Simulation summary

Crystal	Symmetry	experimental value	Functional	Polycrystalline P-wave velocity [km s⁻¹]	Polycrystalline shear wave velocity [km s⁻¹]	θD^el [K]
ordered CoAl0.25Ga0.75	Im-3m	-	r2SCAN meta-GGA	6.230	3.377	497.9
Mg2CdZn3O6	P31m	-	GGA-PBEsol	5.929	2.720	394.0
B2 MgAg	-	-	PET-MAD-S 1.6 (machine-learned potential)	4.117	2.168	275.6
B2 YCu	-	YCu (Pnma): Debye temperature = 260 K (calorimetric, calorimetry 2-80 K)	SevenNet-l3i5 (machine-learned potential)	4.102	1.995	241.7
Sn5SiGe6	P31m	-	GFN1-xTB (tight binding)	4.350	2.183	242.5
Al5GaP2As4	Cm	-	PET-OMat-S (machine-learned potential)	6.028	3.466	405.2
γ-copper(I) bromide	-	longitudinal speed of sound = 3.33 km/s (single crystal, low temperature, resonant Brillouin scattering), Debye temperature = 161 K (single crystal, calorimetric, adiabatic calorimetry from 5 K)	GGA-PBEsol	3.603	1.501	180.9
InTe	Fm-3m	InTe (I4/mcm): Debye temperature = 169 K (single crystal, calorimetric, T^3 term of the specific heat)	PET-MAD-S 1.6 (machine-learned potential)	3.010	1.494	160.2
silicon (Si)	-	longitudinal speed of sound = 8.929 km/s (298 K, quasi-isotropic), transverse speed of sound = 5.34 km/s, Debye temperature = 640 K (bulk value)	MACE-MPA-0 (machine-learned potential)	8.157	4.639	561.6